Computed values

BaSi2B2O8 (space group #147) was studied in r²SCAN, where its volume per atom equals 12 Å³/atom. Experiment gives BaSi2B2O8 (Pnma) a volume of 11.57 Å³/atom (diffraction).

Within r²SCAN, TiWC2 (space group #166) is found to have a solar absorptance α_s (flat surface) of 40 %, a −ε_1/ε_2 at 633 nm of 0.14, a R at 633 nm of 47 %, a light transmittance τ_v of a layer of thickness 10 nm under daylight illumination of 37 %, a variation of reflectance R with polarisation at 633 nm of 6 points and a median-to-maximum ratio of the plasma frequencies along the three principal axes of 1.

PbP (space group I4mm) was studied in r²SCAN, where its formation energy per atom equals 0.1 eV/atom.

Ga5Cr3O12 (space group I213) was studied in r2SCAN+U, where its electron density-of-states effective mass equals 0.40 m0, its smallest splitting between the lowest and next conduction bands near the conduction band minimum equals 0.40 eV, its effective electron mass m_n* in the direction of lowest mass equals 0.71 m0, its largest principal value of the conduction-band effective mass tensor equals 0.71 m0, its interband spacing to the next-higher band at the electron band edge equals 0.53 eV and its valence-band DOS effective mass equals 13.58 m0.